Simulation summary

Hf5Si3 (space group P63/mcm), Bi substituting for Si, 1 in 12 by r2SCAN+rVV10 → substitutional energy 2.15 eV
Hf6CN (space group P312) by PBEsol → bulk modulus B 157 GPa
Ti2AlC (space group R3m), vanadium dopant on a titanium site (site 1 of 2), substituted fraction x = 1/14 by LDA → N(E) within ~0.4 eV of EF 0.456 states/eV per atom
SrGaSiH (space group P3m1), (11-20) surface, 4.2 Å film by PBEsol → specific surface energy 0.92 J m-2
MgMoPt6 (space group P4/mmm), aluminum dopant on a magnesium site, substituted fraction x = 1/4 by HSE06 → N(E) within ~0.4 eV of EF 0.477 states/eV per atom
BaCuBSe3 (space group C2/m), (001) surface, 14.1 Å film by r2SCAN+D4+SOC → VBM depth below vacuum 4.47 eV
CaH2F4 (space group Fddd), (0 1 0) surface plane, 10.1 Å thick film by PBEsol → electron affinity χ 1.54 eV
orthorhombic perovskite strontium hafnium oxide (space group Pnma), bismuth dopant on a hafnium site, substituted fraction x = 1/8 by HSE06 → calculated maximum gap around the Fermi energy 2.440 eV, calculated energy of the lowest unoccupied state relative to the highest occupied state 0.000 eV [expt.: SrHfO3 (Pnma): band gap 6.1 eV (film, spectroscopic ellipsometry)]